Relaxed structures from a DFT study of Se on O's site in GeO2 (P3121)

They can include metastable forms and reference structures, such as a clean host or a free molecule. Learned potentials proposed many of the starting structures, and made any amorphous part.

A periodic cell (Ge24O47Se, charge +4), relaxed in r2SCAN with forces of up to 0.16 eV/Å left:
72
Lattice="-4.9875 -8.6387 0 -9.9751 0 0 0 0 -11.3487" pbc="T T T"
Ge -3.743 -6.15 -11.288
O -1.963 -0.408 -10.958
O -6.892 -0.209 -11.011
O -4.343 -4.58 -10.885
O -9.19 -4.563 -10.77
O -11.427 -2.988 -9.979
Ge -4.496 -3.162 -9.855
O -6.218 -2.713 -9.894
O -13.919 -7.291 -9.771
Ge -10.362 -4.302 -9.461
Ge -7.688 -0.037 -9.448
O -8.061 -7.072 -9.266
Ge -2.517 -0.184 -9.314
O -11.339 -5.675 -8.967
O -8.746 -1.357 -9.013
O -3.661 -1.518 -8.883
Se -7.168 -5.793 -8.435
Ge -5.184 -7.214 -8.329
O -4.216 -3.901 -8.246
O -1.125 -0.094 -8.221
O -11.632 -8.294 -8.114
O -9.314 -3.954 -8.072
Ge -8.621 -2.401 -7.575
Ge -11.151 -6.696 -7.524
Ge -3.578 -2.566 -7.278
O -6.954 -2.699 -7.095
O -14.054 -7.157 -7.025
O -9.505 -7.039 -7.031
O -1.902 -2.797 -6.899
O -7.118 -6.069 -6.689
O -9.398 -1.703 -6.157
O -11.846 -5.964 -6.072
O -4.488 -1.728 -6.062
Ge -8.647 -6.326 -5.686
Ge -6.203 -1.963 -5.674
Ge -13.516 -6.252 -5.586
Ge -11.016 -2.006 -5.553
O -4.306 -4.686 -5.325
O -1.836 -0.497 -5.151
O -6.815 -0.377 -5.22
O -9.179 -4.751 -5.095
O -6.379 -3.023 -4.273
O -13.793 -7.287 -4.188
O -8.679 -7.298 -4.239
O -11.167 -3.027 -4.108
Ge -5.289 -4.339 -3.872
Ge -10.302 -4.503 -3.764
Ge -7.829 -0.068 -3.817
Ge -2.777 -0.08 -3.722
O -6.234 -5.774 -3.493
O -8.893 -1.434 -3.397
O -11.425 -5.727 -3.237
O -3.934 -1.274 -3.112
O -6.728 -8.318 -2.351
O -4.301 -4.028 -2.437
O -11.862 -8.409 -2.345
O -9.241 -4.122 -2.231
Ge -6.151 -6.7 -1.989
Ge -3.671 -2.494 -1.88
Ge -8.699 -2.369 -1.939
Ge -11.313 -6.824 -1.843
O -9.606 -6.881 -1.367
O -7.033 -2.651 -1.439
O -2.006 -2.749 -1.395
O -4.598 -6.986 -1.205
Ge -8.782 -5.426 -0.867
O -7.078 -5.764 -0.784
O -9.503 -1.709 -0.525
O -12.038 -6.088 -0.398
O -4.501 -2.015 -0.289
Ge -1.203 -1.942 -0.057
Ge -6.321 -1.826 -0.08

A periodic cell (Ge54O107Se, charge +4), relaxed in r2SCAN:
162
Lattice="7.4813 -4.3193 -11.3487 0 8.6387 -11.3487 7.4813 4.3193 11.3487" pbc="T T T"
O 6.484 4.3 -19.599
O 8.467 5.802 -18.331
O 8.071 2.565 -17.499
Ge 6.389 2.307 -17.063
O 5.724 3.885 -16.648
O 3.819 5.684 -15.724
O 6.206 1.3 -15.619
O 8.748 5.672 -15.525
Ge 7.275 -0.03 -15.189
Ge 4.754 4.276 -15.241
Ge 9.715 4.265 -15.064
O 6.248 7.178 -14.803
O 11.139 7.326 -14.572
O 8.583 3.037 -14.461
O 5.697 4.618 -13.786
O 8.208 0.312 -13.719
O 10.784 4.617 -13.712
Ge 6.357 6.195 -13.331
Ge 8.879 1.845 -13.208
Ge 11.328 6.212 -13.207
O 5.461 1.728 -12.757
O 7.993 5.9 -12.752
O 3.033 6.004 -12.792
O 5.539 6.991 -11.979
O 10.484 6.832 -11.786
O 8.023 2.296 -11.626
Ge 6.2 2.502 -11.371
Ge 8.79 6.631 -11.357
Ge 3.886 6.742 -11.447
Ge 8.892 -1.866 -11.281
O 13.122 8.323 -10.952
O 10.692 3.892 -10.921
O 5.678 4.107 -10.946
O 8.187 8.21 -10.874
O 3.258 8.337 -10.944
O 8.238 -0.325 -10.832
O 11.101 1.299 -9.967
O 8.597 5.531 -9.961
O 3.706 5.784 -9.964
Ge 8.047 1.132 -9.857
O 6.305 1.496 -9.914
O 13.681 5.799 -9.94
O 8.723 -2.982 -9.758
Ge 9.726 4.274 -9.513
Ge 4.718 4.436 -9.462
Ge 7.169 8.611 -9.483
Ge 2.482 8.557 -9.4
Ge 12.545 8.54 -9.313
O 3.738 3.026 -9.051
O 8.823 2.744 -8.996
O 6.173 7.258 -8.968
O 1.339 7.336 -8.921
O 11.263 7.475 -8.812
Se 5.457 -1.389 -8.457
Ge 7.446 -2.858 -8.354
O 8.311 0.424 -8.219
O 5.771 4.679 -8.072
O 10.677 4.678 -8.095
O 8.177 9.012 -8.093
O 3.481 9.005 -8.047
Ge 3.894 1.993 -7.624
Ge 1.441 6.213 -7.54
Ge 6.379 6.25 -7.53
Ge 11.355 6.22 -7.545
Ge 8.946 1.829 -7.345
O 5.553 1.669 -7.106
O 13.026 5.908 -7.094
O 3.114 5.97 -7.069
O 8.04 5.966 -7.011
O 10.62 1.666 -6.938
O 5.392 -1.715 -6.726
O 3.092 2.65 -6.206
O 13.112 2.694 -6.164
O 10.739 -1.681 -6.053
O 8.02 2.655 -6.127
O 5.557 6.945 -6.131
O 10.548 6.879 -6.133
Ge 3.808 -1.936 -5.798
Ge 1.42 2.39 -5.715
Ge 6.317 2.373 -5.677
Ge 9.073 -1.952 -5.569
Ge 11.502 2.38 -5.567
Ge 3.888 6.676 -5.642
Ge 8.872 6.698 -5.638
O 8.26 -0.408 -5.296
O 3.328 -0.352 -5.23
O 5.694 3.925 -5.167
O 0.831 3.976 -5.223
O 3.156 8.208 -5.17
O 8.255 8.27 -5.169
O 10.798 3.935 -5.09
O 1.246 1.333 -4.308
O 6.189 1.257 -4.316
O 6.195 9.983 -4.277
O 11.256 1.361 -4.158
O 3.672 5.642 -4.226
O 8.761 5.673 -4.179
Ge 7.242 -0.073 -3.868
Ge 2.261 -0.025 -3.844
Ge 9.67 4.242 -3.79
Ge 7.214 8.636 -3.786
Ge 12.245 -0.032 -3.699
Ge 4.696 4.293 -3.749
O 13.775 2.893 -3.401
O 11.136 7.276 -3.399
O 8.704 11.589 -3.385
O 8.581 2.981 -3.289
O 6.183 7.287 -3.32
O 3.631 2.984 -3.244
O 3.211 0.324 -2.393
O 8.228 0.282 -2.438
O 5.749 4.651 -2.377
O 8.217 9.001 -2.377
O 13.238 0.365 -2.289
O 10.754 4.613 -2.255
Ge 3.852 1.877 -1.89
Ge 8.717 1.874 -1.906
Ge 13.857 1.959 -1.908
Ge 6.387 6.225 -1.93
Ge 11.283 6.379 -1.914
Ge 8.843 10.584 -1.934
O 5.528 1.679 -1.415
O 10.425 1.848 -1.416
O 3.054 5.917 -1.366
O 8.062 6.01 -1.418
O 5.538 10.325 -1.42
O 0.458 1.655 -1.154
Ge 11.224 3.307 -0.898
O 12.923 2.938 -0.742
O 8.036 11.342 -0.552
O 7.968 2.602 -0.497
O 5.586 6.911 -0.502
O 10.471 7.019 -0.513
O 3.076 2.52 -0.408
Ge 6.367 11.083 -0.073
Ge 6.295 2.378 0.014
Ge 3.928 6.665 -0.021
Ge 8.783 6.79 -0.01
O 8.162 8.36 0.449
O 5.689 3.953 0.505
O 10.81 4.166 0.545
O 6.111 1.298 1.396
O 8.605 5.727 1.394
Ge 4.717 4.335 1.924
Ge 9.642 4.398 1.868
Ge 7.181 8.729 1.877
O 12.046 1.689 2.048
O 8.698 2.985 2.293
O 6.141 7.391 2.363
O 3.66 3.025 2.455
O 10.725 4.73 3.236
O 8.252 9.013 3.25
O 5.733 4.756 3.296
Ge 8.77 1.95 3.734
Ge 6.404 6.32 3.747
Ge 4.008 1.97 3.833
O 10.432 1.637 4.226
O 8.078 6.044 4.219
O 5.693 1.792 4.254
O 8.089 2.715 5.168
Ge 6.436 2.449 5.72
O 5.783 3.995 6.242

A periodic cell (Ge24O47Se, charge +4), relaxed in r2SCAN with forces of up to 0.15 eV/Å left:
72
Lattice="-4.9875 -8.6387 0 -9.9751 0 0 0 0 -11.3487" pbc="T T T"
Ge -8.686 -6.253 -11.323
Ge -11.063 -1.928 -11.322
O -6.837 -0.129 -11.051
O -9.219 -4.655 -10.892
O -4.549 -5.025 -10.841
O -1.706 -0.34 -10.843
Se -5.867 -5.841 -10.09
O -13.626 -7.236 -9.856
O -11.314 -2.993 -9.918
O -6.473 -2.376 -9.888
O -8.405 -7.091 -9.794
Ge -10.28 -4.345 -9.494
Ge -7.699 -0.066 -9.489
Ge -2.672 -0.026 -9.408
O -11.216 -5.763 -9.067
O -3.814 -1.268 -8.955
O -8.906 -1.241 -8.974
Ge -6.116 -3.587 -8.712
O -9.142 -3.974 -8.166
O -11.645 -8.404 -8.1
O -6.538 -8.427 -8.067
O -4.498 -3.833 -8.08
Ge -11.117 -6.791 -7.622
Ge -3.628 -2.356 -7.579
Ge -8.761 -2.346 -7.632
O -6.973 -2.715 -7.232
O -9.459 -6.991 -7.064
O -1.983 -2.676 -7.055
O -4.495 -7.191 -6.754
Ge -6.178 -7.591 -6.596
O -11.951 -6.007 -6.281
O -7.021 -6.117 -6.166
O -9.469 -1.702 -6.168
O -4.466 -1.642 -6.198
Ge -8.738 -6.18 -5.686
Ge -11.126 -2.011 -5.655
Ge -6.11 -1.943 -5.702
Ge -13.519 -6.272 -5.557
O -9.285 -4.572 -5.253
O -6.909 -0.444 -5.298
O -1.698 -0.259 -5.277
O -4.211 -4.687 -5.177
O -6.331 -3.038 -4.357
O -8.84 -7.23 -4.251
O -11.305 -2.911 -4.181
O -13.662 -7.243 -4.084
Ge -7.784 -8.518 -3.755
Ge -10.22 -4.263 -3.772
Ge -5.199 -4.266 -3.78
Ge -7.719 -0.051 -3.757
O -11.196 -5.677 -3.397
O -3.688 -1.327 -3.385
O -8.802 -1.333 -3.253
O -6.229 -5.608 -3.226
O -11.548 -8.339 -2.455
O -6.729 -8.213 -2.378
O -9.203 -3.983 -2.368
O -4.24 -3.882 -2.355
Ge -10.995 -6.73 -2.008
Ge -5.934 -6.721 -1.929
Ge -8.601 -2.406 -1.862
Ge -3.556 -2.322 -1.91
O -9.343 -7.024 -1.385
O -6.903 -2.626 -1.414
O -1.907 -2.591 -1.386
O -4.371 -7.155 -1.304
O -11.82 -5.917 -0.634
O -4.406 -1.581 -0.536
O -6.857 -5.95 -0.375
O -9.376 -1.739 -0.424
Ge -6.112 -1.682 -0.167
Ge -13.366 -6.411 -0.036

A periodic cell (Ge24O47Se, charge +4), relaxed in r2SCAN with forces of up to 0.21 eV/Å left:
72
Lattice="-4.9875 -8.6387 0 -9.9751 0 0 0 0 -11.3487" pbc="T T T"
O -1.599 -0.441 -10.958
O -6.803 -0.148 -10.916
O -9.162 -4.763 -10.807
O -4.27 -4.651 -10.534
O -8.67 -7.418 -9.979
O -13.902 -7.262 -9.976
O -11.288 -3.088 -10.012
O -6.043 -2.649 -9.94
Ge -2.753 -0.225 -9.671
Ge -10.256 -4.416 -9.478
Ge -4.402 -3.142 -9.524
Ge -7.788 -0.044 -9.464
Se -5.538 -6.58 -9.243
O -8.854 -1.375 -9.09
O -11.348 -5.725 -9.03
O -3.536 -1.638 -8.986
O -6.436 -8.092 -8.382
O -11.937 -8.261 -7.991
O -9.32 -3.99 -8.033
O -4.38 -4.025 -7.983
Ge -8.676 -2.406 -7.652
Ge -11.22 -6.706 -7.576
O -9.575 -6.988 -7.042
O -7.041 -2.545 -7.047
O -2.093 -2.91 -6.736
Ge -6.21 -7.649 -6.586
O -4.508 -7.319 -6.565
Ge -3.803 -3.22 -6.559
O -9.592 -1.547 -6.38
O -12.06 -5.862 -6.256
O -7.077 -6.184 -6.238
O -4.576 -1.754 -6.008
Ge -8.777 -6.175 -5.706
Ge -11.053 -2.051 -5.599
Ge -6.314 -1.786 -5.639
Ge -13.565 -6.258 -5.489
O -1.791 -0.305 -5.38
O -9.332 -4.584 -5.225
O -4.241 -4.528 -5.245
O -6.858 -0.191 -5.158
O -8.865 -7.221 -4.271
O -6.468 -2.902 -4.258
O -11.157 -2.825 -4.048
O -13.669 -7.051 -3.942
Ge -7.779 -8.476 -3.77
Ge -10.179 -4.275 -3.688
Ge -5.331 -4.107 -3.734
Ge -12.736 -8.536 -3.649
O -6.159 -5.61 -3.427
O -11.238 -5.605 -3.257
O -8.79 -1.266 -3.297
O -3.681 -1.271 -3.336
O -6.561 -8.188 -2.553
O -9.048 -3.98 -2.381
O -4.214 -3.828 -2.416
O -11.679 -8.254 -2.275
Ge -6.03 -6.604 -1.962
Ge -11.05 -6.667 -1.854
Ge -8.49 -2.371 -1.944
Ge -3.502 -2.292 -1.9
O -6.788 -2.488 -1.487
O -9.395 -7.017 -1.392
O -1.866 -2.683 -1.422
O -4.386 -6.773 -1.345
O -6.935 -5.933 -0.623
O -9.273 -1.772 -0.481
O -11.832 -5.891 -0.442
O -4.326 -1.661 -0.44
Ge -6.093 -1.696 -0.09
Ge -8.545 -6.298 -0.029
Ge -3.537 -6.002 -0.036
Ge -10.941 -2.041 -0.045

A periodic cell (Ge24O47Se, charge +3, atomic moments summing to 0.7 μB), relaxed in r2SCAN with forces of up to 0.15 eV/Å left:
72
Lattice="-4.9875 -8.6387 0 -9.9751 0 0 0 0 -11.3487" pbc="T T T"
O -3.837 -4.29 -11.083
O -6.922 -0.091 -11.027
O -9.183 -4.758 -10.873
O -1.657 -0.4 -10.902
O -6.3 -2.712 -10.158
Ge -4.568 -3.041 -10.142
O -11.228 -3.005 -9.982
O -8.648 -7.348 -9.882
O -13.84 -6.987 -9.924
Ge -12.91 -8.443 -9.573
Ge -10.207 -4.365 -9.501
Ge -2.668 -0.091 -9.521
O -3.68 -1.624 -9.152
O -8.953 -1.183 -9.164
O -11.295 -5.641 -8.997
O -4.473 -3.784 -8.402
O -11.88 -8.267 -8.155
O -9.216 -3.873 -8.115
O -1.866 -0.13 -7.947
Ge -8.697 -2.233 -7.764
Se -5.947 -4.803 -7.707
Ge -11.222 -6.734 -7.621
Ge -3.659 -2.439 -7.481
O -7.024 -2.341 -7.233
O -9.585 -7.09 -7.081
O -2.069 -2.893 -6.965
O -4.574 -7.279 -6.773
Ge -6.216 -7.841 -6.61
O -9.608 -1.565 -6.376
O -7.104 -6.356 -6.252
O -12.047 -6.008 -6.244
O -4.52 -1.6 -6.24
Ge -6.225 -1.815 -5.751
Ge -8.809 -6.344 -5.704
Ge -11.102 -2.131 -5.674
Ge -3.646 -6.31 -5.555
O -9.351 -4.735 -5.273
O -1.742 -0.406 -5.251
O -4.189 -4.677 -5.174
O -6.785 -0.253 -5.193
O -6.373 -2.978 -4.439
O -8.842 -7.347 -4.255
O -11.266 -3.018 -4.193
O -13.797 -7.277 -4.098
Ge -5.299 -4.248 -3.859
Ge -10.284 -4.449 -3.787
Ge -7.737 -8.567 -3.685
Ge -7.763 -0.006 -3.737
O -8.851 -1.371 -3.46
O -6.303 -5.607 -3.356
O -11.264 -5.818 -3.324
O -3.748 -1.29 -3.245
O -6.554 -8.219 -2.459
O -9.222 -4.068 -2.438
O -4.325 -3.883 -2.433
O -11.714 -8.378 -2.326
Ge -8.653 -2.452 -2.084
Ge -6.019 -6.605 -1.919
Ge -3.596 -2.405 -1.88
Ge -11.069 -6.797 -1.848
O -6.934 -2.528 -1.657
O -9.396 -7.105 -1.352
O -4.351 -6.727 -1.393
O -1.928 -2.602 -1.409
O -9.336 -1.765 -0.601
O -11.804 -5.962 -0.487
O -6.886 -6.046 -0.491
O -4.532 -1.803 -0.402
Ge -6.403 -1.654 -0.249
Ge -8.549 -6.32 -0.008
Ge -3.524 -6.01 -0.012
Ge -10.981 -1.974 -0.039

A periodic cell (Ge54O107Se, charge +3, atomic moments summing to 0.7 μB), relaxed in r2SCAN:
162
Lattice="7.4813 -4.3193 -11.3487 0 8.6387 -11.3487 7.4813 4.3193 11.3487" pbc="T T T"
O 7.936 5.698 -18.052
Ge 6.267 5.195 -17.97
O 7.886 2.701 -17.646
Ge 6.307 2.207 -17.089
O 5.74 3.961 -16.635
O 6.166 1.383 -15.563
O 8.724 5.702 -15.388
Ge 7.184 -0.004 -15.095
Ge 4.655 4.373 -15.13
Ge 9.729 4.309 -15.004
O 6.21 7.305 -14.73
O 11.198 7.309 -14.582
O 8.603 3.053 -14.469
O 5.737 4.727 -13.808
O 8.212 0.366 -13.713
O 10.815 4.631 -13.664
Ge 6.335 6.319 -13.266
Ge 8.893 1.884 -13.196
Ge 11.385 6.232 -13.192
O 5.526 1.824 -12.901
O 3.061 6.08 -12.811
O 7.961 5.947 -12.715
O 5.497 7.06 -11.905
O 10.501 6.878 -11.805
O 7.982 2.431 -11.672
Ge 6.119 2.601 -11.467
Ge 8.817 6.664 -11.351
Ge 3.817 6.842 -11.409
O 8.623 -0.084 -10.978
O 5.604 4.184 -10.968
O 10.75 3.907 -10.932
O 3.165 8.405 -10.935
O 8.225 8.229 -10.842
O 13.215 8.252 -10.83
Ge 7.994 1.23 -10.056
O 6.25 1.544 -10.041
O 8.591 5.505 -10.006
O 3.589 5.823 -9.974
O 8.694 -2.786 -9.898
O 11.219 1.34 -9.946
O 13.689 5.648 -9.948
Ge 9.732 4.266 -9.567
Ge 4.609 4.483 -9.498
Ge 7.143 8.633 -9.504
Ge 2.185 8.746 -9.504
Ge 12.182 8.506 -9.433
O 8.825 2.705 -9.092
O 3.614 3.083 -9.099
O 11.127 7.147 -9.019
O 6.107 7.299 -9.02
O 1.122 7.42 -9.029
O 8.12 0.532 -8.303
O 5.642 4.739 -8.095
O 3.195 9.02 -8.08
O 8.124 8.995 -8.083
O 10.551 4.552 -8.046
O 13.246 8.624 -8.009
Ge 3.774 2.075 -7.654
Ge 1.345 6.333 -7.659
Se 6.612 -0.446 -7.632
Ge 11.232 6.127 -7.581
Ge 6.286 6.301 -7.575
Ge 8.913 1.922 -7.4
O 5.476 1.946 -7.176
O 7.952 6.006 -7.085
O 2.984 6.09 -7.085
O 10.544 1.571 -6.973
O 12.878 5.789 -7.03
O 5.384 -1.968 -6.219
O 10.46 -1.684 -6.219
O 13.048 2.614 -6.173
O 7.971 2.719 -6.197
O 3.014 2.753 -6.214
O 10.461 6.91 -6.213
O 5.476 7.016 -6.178
Ge 3.666 -1.931 -5.695
Ge 1.355 2.471 -5.693
Ge 6.274 2.471 -5.692
Ge 8.786 6.692 -5.688
Ge 3.809 6.763 -5.678
Ge 11.421 2.338 -5.597
Ge 8.9 -1.992 -5.51
O 3.22 -0.315 -5.223
O 10.677 3.893 -5.245
O 0.651 4.016 -5.201
O 5.731 4.045 -5.166
O 3.106 8.293 -5.159
O 8.214 8.279 -5.209
O 8.34 -0.364 -5.123
O 6.151 1.311 -4.376
O 1.194 1.426 -4.279
O 8.65 5.614 -4.293
O 3.632 5.708 -4.268
O 6.161 9.995 -4.262
O 11.064 9.961 -4.289
O 11.219 1.348 -4.163
Ge 7.235 0.047 -3.793
Ge 2.215 0.078 -3.8
Ge 9.682 4.268 -3.828
Ge 4.692 4.391 -3.772
Ge 7.217 8.669 -3.802
Ge 12.259 -0.004 -3.696
O 11.181 7.276 -3.45
O 8.702 2.912 -3.298
O 3.676 3.028 -3.325
O 6.201 7.316 -3.321
O 13.611 3.018 -3.222
O 10.742 4.648 -2.46
O 3.267 0.402 -2.426
O 5.714 4.719 -2.371
O 8.264 9.038 -2.428
O 8.188 0.364 -2.346
O 13.322 0.368 -2.334
Ge 11.294 6.241 -2.016
Ge 8.9 1.902 -1.854
Ge 3.915 1.963 -1.931
Ge 6.436 6.259 -1.932
Ge 8.861 10.619 -1.943
Ge 13.877 1.959 -1.818
O 5.605 1.742 -1.493
O 8.108 6.016 -1.452
O 0.612 1.877 -1.357
O 3.075 5.979 -1.371
O 5.581 10.334 -1.382
O 10.553 1.607 -1.317
O 10.565 6.944 -0.576
O 3.168 2.642 -0.485
O 8.074 2.631 -0.477
O 5.64 6.958 -0.508
O 8.069 11.301 -0.517
O 13.053 2.594 -0.396
Ge 6.382 2.406 -0.05
Ge 1.491 2.532 0.024
Ge 3.992 6.673 -0.022
Ge 8.895 6.712 -0.03
Ge 6.415 11.028 0.006
Ge 11.38 2.32 0.076
O 10.745 3.901 0.517
O 5.765 3.973 0.469
O 8.269 8.277 0.467
O 6.13 1.335 1.335
O 8.7 5.661 1.369
O 11.258 1.311 1.536
Ge 4.771 4.299 1.885
Ge 9.71 4.317 1.882
Ge 7.243 8.624 1.862
O 3.673 3.022 2.383
O 8.64 3.009 2.364
O 6.184 7.31 2.366
O 5.758 4.673 3.3
O 10.736 4.767 3.262
O 8.235 9.054 3.263
Ge 8.741 1.924 3.746
Ge 3.852 1.932 3.763
Ge 6.387 6.247 3.762
O 8.065 6.058 4.248
O 10.407 1.643 4.261
O 5.51 1.699 4.285
O 7.992 2.646 5.168
Ge 6.325 2.412 5.682
O 5.698 3.977 6.183
O 8.669 3.047 8.007

A periodic cell (Ge24O47Se, charge +3, atomic moments summing to 0.7 μB), relaxed in r2SCAN with forces of up to 0.20 eV/Å left:
72
Lattice="-4.9875 -8.6387 0 -9.9751 0 0 0 0 -11.3487" pbc="T T T"
Ge -8.806 -6.486 -11.259
Ge -10.937 -1.936 -11.326
Ge -13.363 -6.032 -11.248
O -3.49 -4.271 -11.025
O -6.732 -0.267 -10.927
O -9.152 -4.855 -10.753
O -1.719 -0.419 -10.798
O -6.142 -2.987 -10.161
Se -6.104 -5.953 -10.049
O -8.923 -7.609 -9.899
O -13.654 -7.134 -9.883
Ge -4.414 -3.286 -9.909
O -11.147 -2.975 -9.923
Ge -12.734 -8.601 -9.501
Ge -10.207 -4.37 -9.408
Ge -2.801 -0.234 -9.433
O -8.803 -1.31 -9.082
O -11.307 -5.663 -8.977
O -3.711 -1.761 -9.014
O -4.32 -4.052 -8.266
O -11.755 -8.314 -8.066
O -9.222 -3.945 -8.014
O -1.943 -0.046 -7.911
Ge -11.232 -6.716 -7.558
Ge -8.638 -2.329 -7.64
Ge -3.707 -2.695 -7.324
O -6.979 -2.525 -7.112
O -9.586 -6.949 -6.991
O -4.664 -7.23 -6.853
O -2.028 -2.854 -6.894
Ge -6.336 -7.674 -6.623
O -12.142 -5.955 -6.256
O -9.548 -1.578 -6.3
O -4.501 -1.667 -6.164
O -7.097 -6.188 -6.116
Ge -6.217 -1.803 -5.706
Ge -8.802 -6.186 -5.626
Ge -3.774 -6.25 -5.646
Ge -11.098 -2.022 -5.637
O -4.436 -4.643 -5.297
O -9.362 -4.592 -5.172
O -1.738 -0.292 -5.23
O -6.841 -0.224 -5.248
O -6.362 -2.845 -4.285
O -8.868 -7.256 -4.206
O -13.852 -7.183 -4.14
O -11.305 -2.876 -4.131
Ge -12.804 -8.569 -3.8
Ge -5.293 -4.151 -3.812
Ge -7.745 -8.48 -3.684
Ge -10.305 -4.282 -3.702
O -8.873 -1.282 -3.388
O -11.294 -5.671 -3.292
O -3.708 -1.21 -3.184
O -6.344 -5.427 -3.15
O -4.15 -3.865 -2.498
O -11.744 -8.322 -2.408
O -6.565 -8.129 -2.424
O -9.249 -3.939 -2.34
Ge -8.609 -2.339 -2.002
Ge -11.057 -6.779 -1.94
Ge -5.947 -6.574 -1.897
Ge -3.492 -2.372 -1.861
O -6.899 -2.549 -1.593
O -9.356 -7.072 -1.459
O -1.814 -2.545 -1.401
O -4.334 -6.682 -1.269
O -9.29 -1.657 -0.511
O -11.688 -6.129 -0.435
O -4.402 -1.85 -0.379
O -6.977 -6.233 -0.31
Ge -6.213 -1.825 -0.165

A periodic cell (Ge54O107Se, charge +3, atomic moments summing to 0.7 μB), relaxed in r2SCAN with forces of up to 0.14 eV/Å left:
162
Lattice="7.4813 -4.3193 -11.3487 0 8.6387 -11.3487 7.4813 4.3193 11.3487" pbc="T T T"
O 7.867 5.675 -18.223
Ge 6.183 5.259 -18.024
O 7.914 2.667 -17.646
Ge 6.313 2.231 -17.109
O 5.734 3.977 -16.675
O 6.189 1.409 -15.573
O 8.698 5.724 -15.527
Ge 4.655 4.373 -15.156
Ge 7.237 0.066 -15.073
Ge 9.718 4.353 -15.084
O 6.178 7.261 -14.72
O 8.648 3.06 -14.535
O 11.203 7.378 -14.533
O 5.757 4.682 -13.834
O 8.295 0.406 -13.716
O 10.79 4.678 -13.73
Ge 6.377 6.257 -13.28
Ge 8.966 1.946 -13.208
Ge 11.385 6.239 -13.193
O 5.566 1.727 -12.869
O 8.021 5.916 -12.756
O 3.065 6.021 -12.8
O 5.547 6.95 -11.891
O 10.518 6.833 -11.773
O 8.08 2.504 -11.727
Ge 6.286 2.505 -11.482
Ge 3.871 6.721 -11.392
Ge 8.839 6.55 -11.324
O 8.951 0.019 -11.002
O 10.789 3.87 -10.876
O 5.685 4.047 -10.936
O 3.24 8.294 -10.919
O 8.244 8.121 -10.823
O 13.165 8.205 -10.802
O 6.379 1.37 -10.102
Se 6.293 -1.583 -10.009
O 8.59 5.379 -10.001
O 3.645 5.681 -9.976
O 8.85 -2.81 -9.879
Ge 8.099 1.027 -9.861
O 11.332 1.313 -9.95
O 13.71 5.615 -9.945
Ge 9.716 4.133 -9.521
Ge 4.674 4.345 -9.49
Ge 7.17 8.553 -9.487
Ge 2.284 8.675 -9.491
Ge 12.072 8.373 -9.432
O 3.69 2.949 -9.059
O 8.843 2.58 -9.03
O 11.071 6.998 -9.004
O 6.116 7.232 -9.008
O 1.174 7.391 -9.017
O 8.236 0.294 -8.225
O 5.689 4.646 -8.078
O 3.29 8.98 -8.074
O 8.134 8.954 -8.062
O 10.545 4.446 -8.001
O 13.116 8.643 -8.024
Ge 3.828 1.955 -7.598
Ge 6.297 6.223 -7.569
Ge 1.376 6.295 -7.648
Ge 11.211 6.018 -7.537
Ge 8.898 1.673 -7.332
O 5.508 1.721 -7.122
O 3.015 6.049 -7.082
O 7.974 5.993 -7.087
O 12.889 5.776 -7.034
O 10.569 1.506 -6.907
O 10.41 -1.681 -6.29
O 5.398 -1.901 -6.181
O 7.995 2.616 -6.188
O 13.058 2.623 -6.162
O 3.04 2.689 -6.192
O 10.465 6.867 -6.194
O 5.501 6.957 -6.175
Ge 8.806 -2.006 -5.69
Ge 3.685 -1.914 -5.705
Ge 1.379 2.444 -5.659
Ge 6.293 2.405 -5.706
Ge 3.83 6.736 -5.675
Ge 8.78 6.694 -5.682
Ge 11.42 2.366 -5.602
O 8.115 -0.41 -5.355
O 3.181 -0.316 -5.224
O 10.706 3.928 -5.23
O 0.662 3.989 -5.181
O 5.742 3.992 -5.209
O 3.14 8.286 -5.2
O 8.22 8.286 -5.199
O 6.136 1.312 -4.327
O 8.632 5.62 -4.283
O 3.657 5.668 -4.277
O 11.041 9.945 -4.313
O 1.199 1.428 -4.215
O 6.152 9.995 -4.245
O 11.269 1.414 -4.125
Ge 7.184 -0.026 -3.885
Ge 2.221 0.058 -3.777
Ge 9.692 4.295 -3.825
Ge 4.733 4.358 -3.798
Ge 7.214 8.667 -3.794
Ge 12.27 0.034 -3.677
O 11.21 7.263 -3.431
O 8.68 2.94 -3.339
O 3.725 2.995 -3.322
O 6.202 7.306 -3.329
O 8.66 11.686 -3.297
O 13.62 3.14 -3.094
O 8.272 0.276 -2.526
O 3.308 0.361 -2.423
O 5.766 4.692 -2.405
O 10.74 4.652 -2.442
O 8.242 9.029 -2.404
O 13.35 0.418 -2.307
Ge 8.87 1.834 -1.987
Ge 4.006 1.907 -1.96
Ge 6.462 6.24 -1.95
Ge 11.348 6.232 -1.993
Ge 8.866 10.598 -1.914
Ge 13.973 1.973 -1.838
O 10.559 1.577 -1.452
O 5.695 1.685 -1.509
O 8.139 6.001 -1.473
O 3.163 6.037 -1.425
O 5.585 10.334 -1.392
O 0.632 1.926 -1.229
O 10.595 6.913 -0.553
O 8.158 2.457 -0.495
O 3.287 2.553 -0.487
O 5.695 6.937 -0.511
O 8.067 11.303 -0.499
O 12.933 2.409 -0.28
Ge 6.452 2.322 -0.043
Ge 4.043 6.66 -0.021
Ge 8.914 6.694 -0.045
Ge 6.415 10.999 0.013
Ge 11.088 2.155 0.102
Ge 1.639 2.586 0.09
O 5.895 3.91 0.478
O 8.299 8.257 0.469
O 10.721 3.794 0.569
O 6.17 1.258 1.334
O 8.695 5.631 1.348
O 10.987 1.058 1.461
Ge 4.87 4.269 1.872
Ge 9.666 4.293 1.922
Ge 7.271 8.592 1.865
O 3.755 2.989 2.337
O 8.602 2.965 2.362
O 6.218 7.279 2.376
O 5.811 4.647 3.316
O 10.7 4.683 3.294
O 8.258 9.022 3.266
Ge 3.877 1.929 3.746
Ge 8.735 1.892 3.762
Ge 6.403 6.235 3.787
O 10.417 1.662 4.245
O 5.521 1.722 4.311
O 8.075 6.029 4.291
O 7.999 2.63 5.186
Ge 6.332 2.421 5.71
O 5.722 3.994 6.221
